{"formula": "NiSiO3", "sg": "R-3", "xc": "r2SCAN+U", "density [g/cm³]": 5.12, "energy above competing phases [meV/atom]": 90}
{"formula": "ZrWO5", "sg": "P4/n", "xc": "r2SCAN+U", "volume [Å³ per atom]": 14.0}
{"formula": "Ta2V3Si", "sg": "P63/mmc", "xc": "r²SCAN", "energy of formation [eV per atom]": -0.37}
{"formula": "α-La2WO6", "xc": "r2SCAN, quasi-harmonic to first order", "mean linear thermal expansion at 300 K by r2SCAN [10⁻⁶/K]": 7.2, "mean linear thermal expansion from 300 to 1000 K by r2SCAN [10⁻⁶/K]": 8.2, "mean Grüneisen parameter at 300 K by r2SCAN": 1.27, "thermal pressure coefficient at 300 K by r2SCAN [MPa/K]": 2.74}
{"formula": "LiCa2Mg3", "sg": "R-3m", "xc": "phonons alone in r2SCAN, at 300 K", "mean free path of electrons at 300 K in r2SCAN, with any correction for spin-orbit coupling [nm]": 15.4, "phonon-limited resistivity at 300 K in r2SCAN, with any correction for spin-orbit coupling [μΩ cm]": 9.29}
{"formula": "Sc3SeS3", "sg": "Cm", "case": "wavelength: 1000, thickness: 10", "xc": "r²SCAN", "least plasma energy over polarisations [eV]": 0.89, "ratio of the second-greatest to the greatest of the three principal plasma energies": 0.76, "reflectance at 1000 nm [%]": 27, "plasmonic quality −ε1/ε2 at 1000 nm": 0.00, "lightness L*": 52, "redness a*": -2}
{"formula": "Pb2Pd3O9", "sg": "I23", "xc": "r²SCAN", "energy of formation [eV per atom]": -0.64}
{"formula": "Ra2GeO4", "sg": "Pnma", "xc": "r²SCAN", "shear modulus [GPa]": 23, "Young's modulus [GPa]": 62}
{"formula": "(NO)(PF6)", "sg": "R3", "xc": "the Bethe-Salpeter equation for an X-ray absorption spectrum (on r2SCAN's bands)", "cross-section at the first peak of the N K edge by the Bethe-Salpeter equation [Mb]": 17.28}
{"formula": "MgNiP2O7", "sg": "P1", "xc": "r2SCAN+U", "energy of formation [eV per atom]": -2.46}
{"formula": "Mo2P", "sg": "P-62m", "xc": "r²SCAN", "energy of formation [eV per atom]": -0.30}
{"formula": "NiPtS2Br2", "sg": "P-3m1", "xc": "r2SCAN+rVV10", "volume [Å³ per atom]": 21.0}
{"formula": "Mg3BiSb5", "sg": "I212121", "case": "temperature: 900, bands: hse06, carriers: electrons, doping: 19", "xc": "AMSET without the carriers' screening of phonons (r2SCAN's bands fitted to HSE06's, with spin-orbit coupling)", "Seebeck coefficient with 10¹⁹ electrons per cm³ at 900 K by AMSET [μV/K]": -443, "peak power factor with electrons at 900 K by AMSET [μW/(cm K²)]": 47.4, "peak power factor with electrons at 900 K by AMSET along the best axis [μW/(cm K²)]": 59.3, "ratio of the best axis's peak power factor with electrons at 900 K by AMSET to the worst axis's at that doping": 2.3, "peak figure of merit with electrons at 900 K for an assumed lattice": 2.18}
{"formula": "Fe2CoNi", "sg": "Fm-3m", "xc": "r²SCAN", "net moment [μB per atom]": 2.21}
{"formula": "(12-32)-oriented La9Ce3N13 surface", "sg": "R3", "xc": "r²SCAN", "surface energy [J/m²]": 0.89}
{"formula": "Li4Bi3", "sg": "Immm", "xc": "DFT-LDA", "shear modulus [GPa]": 12, "Young's modulus [GPa]": 31}
{"formula": "B1 MgSe", "xc": "HSE", "theoretical band gap [eV]": 2.67, "expt.": "MgSe (zinc blende, F-43m): band gap = 4.05 eV (300 K)"}
{"formula": "ZnBe5O6", "sg": "P31m", "case": "temperature: 300", "xc": "HSE", "lattice thermal conductivity along c at 300 K by the Boltzmann equation in HSE06 [W/(m K)]": 47.00}
{"formula": "Cs2BaSiTe4", "sg": "P212121", "case": "temperature: 300", "xc": "Boltzmann equation in PET-MAD, on a structure that the potential relaxed and DFT didn't", "mean lattice thermal conductivity at 300 K by the Boltzmann equation in a learned potential [W/(m K)]": 0.23, "lattice thermal conductivity in its best direction at 300 K by the Boltzmann equation in a learned potential [W/(m K)]": 0.23, "lattice thermal conductivity in its worst direction at 300 K by the Boltzmann equation in a learned potential [W/(m K)]": 0.22, "ratio of the best direction's lattice thermal conductivity to the worst's at 300 K by the Boltzmann equation in a learned potential": 1.04, "mean lattice thermal conductivity with one isotope of each element at 300 K by the Boltzmann equation in a learned potential [W/(m K)]": 0.23, "mean width of the phonons, as a share of their frequency, at 300 K by the Boltzmann equation in a learned potential [%]": 5.42}
{"formula": "CoPt", "sg": "I41/amd", "xc": "r²SCAN", "volume [Å³ per atom]": 13.4, "expt.": "CoPt (P4/mmm): volume = 13.34 Å³/atom (diffraction)"}
{"formula": "NaErF4", "sg": "P3", "xc": "r²SCAN", "density [g/cm³]": 6.34, "energy above competing phases [meV/atom]": -41}
{"formula": "Na3HTe", "sg": "P63/mmc", "xc": "HSE", "theoretical least direct gap [eV]": 3.45}
{"formula": "LiSe", "sg": "P63/mmc", "xc": "r2SCAN+D4", "density [g/cm³]": 3.72, "energy above competing phases [meV/atom]": 81, "states at Fermi level [per eV per atom]": 0.32}
{"formula": "La2FeRhO6", "sg": "P21/c", "xc": "r²SCAN", "remark": "the magnetic order is undecided", "net moment [μB per atom]": 0.50}